Computed values

GGA-PBE run on LuO₃Y (space group P3m1) finished: formation energy = -3.47 eV per atom
GGA-PBE run on gamma-gallium monoselenide, two-dimensional (2D) nanosheet, 2-layer finished: ionization potential = 5.50 eV [experiment: GaSe (phase not stated): ionisation energy 5.4 eV]
r2SCAN+rVV10 run on MoSeTe (space group P6₃mc), two-dimensional (2D) nanosheet, 1 monolayer finished: mean distance to the nearest neighbour = 2.601 Å, height between the outermost atoms = 3.460 Å, lattice constant a = 3.424 Å
WC run on InSn(010) surface (space group C2/m), 8.5 Å slab finished: work function = 3.85 eV
GGA-PBEsol run on Ag₉AuBi₂ (space group Cmmm) finished: volume = 18.6 Å³ per atom
r²SCAN run on Hf4S4Te3Se, sheet finished: energy of mixing from HfSSe and HfSTe as such sheets = 0.621 meV/atom
GGA-PBE run on copper, neutral hydrogen at an interstitial site, 27-atom supercell finished: largest shift of a host atom = 0.039 Å
GGA-PBE run on ordered Ga₀.₅Al₁.₅O₃ (space group R3̄) finished: computed band gap = 4.57 eV [experiment: Ga0.5Al1.5O3 (alloy, R-3c): band gap 7.88 eV (film, XPS energy-loss onset)]
GGA-PBE run on Al₈Co₄NiPt₂Ti (space group Imm2) finished: density of states within about 0.4 eV of the Fermi level = 0.546 states/eV per atom, energy of mixing from Co2PtNiAl4 and Co2PtTiAl4 in the Amm2 structure = 4.509 meV/atom
PET-OMAD-S (machine-learned potential) run on B2 HgLa, sodium substitutional on lanthanum, site fraction 1/16 finished: substitution energy = 0.55 eV
r²SCAN run on O₂PbSn (space group P4mm), two-dimensional (2D) nanosheet, 1 monolayer (remark: doubtful) finished: ionization potential = 4.44 eV
LAK run on N₃VZr₂ (space group P3̄m1), tin substitutional on zirconium, doped with 12.5% tin (remark: doubtful) finished: density of states within about 0.4 eV of the Fermi level = 0.447 states/eV per atom